fluorite-type AuGa2 by r²SCAN0 => bulk modulus 99 GPa
PbBrF (P4/nmm) by DFT (LDA) => bulk modulus 58 GPa
chalcopyrite zinc germanium phosphide (I-42d, tetragonal) by AM05 => bulk modulus 81 GPa [lab value: bulk modulus = 79 GPa (energy-dispersive x-ray diffraction in a diamond anvil cell)]
thenardite-type cadmium orthosilicate by r²SCAN0, Reuss's bound, as under hydrostatic pressure => bulk modulus 130 GPa [lab value: bulk modulus = 119.5 GPa (thenardite structure, high-pressure structure refinement)]
YbAgGe (P-62m, hexagonal) by optB88-vdW => bulk modulus 71 GPa
otavite (CdCO3) (R-3c) by optB88-vdW => bulk modulus 100 GPa [lab value: bulk modulus = 97 GPa (calcite structure, powder, 300 K, high-pressure energy-dispersive XRD)]
CeCu2Si2 (I4/mmm, tetragonal) by r²SCAN+D3 => bulk modulus 119 GPa [lab value: bulk modulus = 112 GPa (powder, synchrotron X-ray equation of state in a diamond-anvil cell)]
γ-germanium nitride (Fd-3m, cubic) by DFT-HSE06 => bulk modulus 259 GPa [lab value: bulk modulus = 295 GPa (γ, spinel, equation of state)]
zinc-blende boron phosphide by vdW-DF3-opt2 => bulk modulus 165 GPa [lab value: bulk modulus = 173 GPa]
magnesium aluminate spinel (Fd-3m, cubic) by B3LYP => bulk modulus 194 GPa [lab value: bulk modulus = 199 GPa (single crystal, 295 K, Brillouin scattering)]
KAl3(SO4)2(OH)6 (R-3m) by AM05 => bulk modulus 54 GPa
zircon-type erbium orthovanadate by LAK => bulk modulus 150 GPa [lab value: bulk modulus = 134 GPa (single crystal, single-crystal XRD in helium)]
Mn3Sn (P63/mmc, hexagonal) by BLYP => bulk modulus 82 GPa [lab value: bulk modulus = 64.5 GPa (hexagonal kagome, antiferromagnetic, single crystal, 300 K, resonant ultrasound spectroscopy)]
blythite (Mn5Si3O12) by r²SCAN+U, Reuss's bound at 300 K => bulk modulus 147 GPa [lab value: bulk modulus = 151.6 GPa (garnet (blythite), isothermal, high-pressure X-ray diffraction)]
L12 Cu3Au by revTPSS => bulk modulus 175 GPa [lab value: bulk modulus = 152 GPa]
Th3P4-type La3S4 by PBE+D3 => bulk modulus 83 GPa [lab value: bulk modulus = 74 GPa]